First-principles data

* ottemannite Sn2S3 (space group Pnma), (001) biaxial strain, ε = -1.5%: DFT (LDA) V/N 21.8 Å3/atom; vs experiment: unstrained Sn2S3 (Pnma): volume 23.34 Å³/atom (diffraction)
* Zr2MoWGe4Si4 (space group C222): vdW-DF (remark: doubtful: it includes the strain energy of another functional's geometry) formation enthalpy -0.06 eV/atom
* ZnTiF6 (space group Fm-3m): SevenNet-0+D3(BJ) (machine-learned potential) formation enthalpy -2.94 eV/atom
* Au2AgZn (space group Fm-3m), at 16 GPa: WC D(E) averaged from about 0.2 eV below to about 0.2 eV above E_F 0.248 states/eV per atom, average electron speed at the Fermi level 14.57 10⁵ m/s